First-principles data

Ag₂HgGeSeTe₃ (Cm), Cm-ordered, unlike-pair fraction 50% / r²SCAN / cell parameter a: 8.877 Å / unit-cell parameter b: 8.897 Å / length of lattice vector c: 7.589 Å / calculated density: 6.436 g cm⁻³ / mean NN distance: 2.590 Å
Ba₂SrFe₃O₉ (P3̄m1), under +1.5% shear between [112̄0] and [11̄00] / PBEsol / total magnetic moment per atom: 0.70 μ_B/atom
Ni2SbAsO8 (Imm2) / PBEsol / E_form: -1.09 eV/atom
Sr₂RhCdN (P4/mmm), under uniaxial strain of +2% in the [001] direction, other dimensions fixed / HSE06 / calculated bandgap: 0.00 eV
AlB2-type NbB2 (P6/mmm) / PET-OMat-S (machine-learned potential) / arithmetic mean of the Voigt and Reuss shear moduli: 203.0 GPa / E_VRH: 484.3 GPa / elastic stiffness c11: 563.9 GPa / elastic stiffness c12: 87.63 GPa / elastic stiffness c13: 165.8 GPa / elastic stiffness c33: 407.5 GPa [measured: Young's modulus 637 GPa (298 K)]
C₈H₁₈N₂O₄ (C2/m), at 4 GPa / HSE06+D3(BJ) (remark: without LO-TO splitting) / ω_max(Γ): 3215 1/cm
scheelite-type CaMoO₄, +2% isotropic strain within the (001) plane / LDA / V/N: 12.5 Å³/atom [measured: unstrained CaMoO4 (I41/a): volume 12.98 Å³/atom (diffraction)]
OsRhPtNi (Pmmm), +2.4% isotropic strain within the (010) plane / r²SCAN / V/N: 13.8 Å³/atom